* Cd$_3$HgZn$_2$Se$_6$ (space group P3m1), (0001)-plane biaxial strain: -0.75%: DFT-PBE ε$_{zz}$ (z normal to the (0001) plane) 0.559 %
* hexagonal ferrous telluride: PBE+D2 V/N 18 Å³/atom; vs measured: volume 17.67 Å³/atom (diffraction)
* Co$_3$Ag (space group Pmmm): EAM (force field) softest optical mode frequency at q = 0 (negative if unstable) 114.2 1/cm
* In$_3$AsSb$_2$ (space group Cc), P1 configuration, 56% heteroatomic pairs: DFT-PBE E$_{form}$ -0.2 eV atom⁻¹